Simulation summary

HSE06+D3(BJ) run on Mo2Se8TiW (P3m1), uniaxially strained by +1.2% along [11-20] finished: calculated band gap = 0.00 eV
PET-OMat-S (machine-learned potential) run on Au3Ga2Sr (P6/mmm) finished: volume = 21.2 Å³/atom
MACE-MPA-0 (machine-learned potential) run on CPbSi4 (P3m1) (remark: doubtful: it includes the strain energy of another functional's geometry) finished: formation energy = 0.28 eV/atom
r²SCAN run on RuIn3 (P42/mnm) finished: volume = 22.6 Å³/atom
PBEsol run on InMgRu (Amm2) (remark: without LO-TO splitting) finished: highest zone-center phonon frequency = 332 cm-1
r²SCAN+D3(BJ) run on C17H15NO4 (P1), under 3 GPa pressure (remark: doubtful: the cell isn't fully relaxed) finished: volume = 8.1 Å³/atom; vs observed: C17H15NO4 (P1) at ambient pressure: volume = 10.02 Å³/atom (293 K, diffraction)
PBEsol+SOC run on FeGeNi2 (Fm-3m) finished: net magnetic moment = 0.78 μB/atom
r²SCAN run on AgNiPd4Sn2 (Pmmm) finished: density = 10.87 g/cm³, mean distance to the nearest neighbour = 2.777 Å, lattice constant a = 3.901 Å, lattice constant b = 4.045 Å, lattice constant c = 8.030 Å, mean distance from the Ag site to its 12 nearest neighbours = 2.813 Å
PBEsol run on Cd2MgTe7Zn4 (R3m), (0001) in-plane biaxial strain of +1.5% finished: hole mass (harmonic mean over directions) = 0.224 m_e, energy relative to the unstrained cell = 3.223 meV/atom, mean in-plane stress, positive in tension = 1.188 GPa
PET-OMAD-S (machine-learned potential) run on copper metagermanate (CuGeO3) (P21/c), +3% biaxial (001) strain at constant perpendicular cell length finished: energy relative to the unstrained cell = 17.10 meV/atom, mean in-plane stress, positive in tension = 8.022 GPa
B1WC run on AgGeInS4 (I-4) finished: calculated band gap = 2.69 eV
HSE06+D3(BJ) run on AsGeSe (Pnna) finished: calculated smallest direct gap = 2.480 eV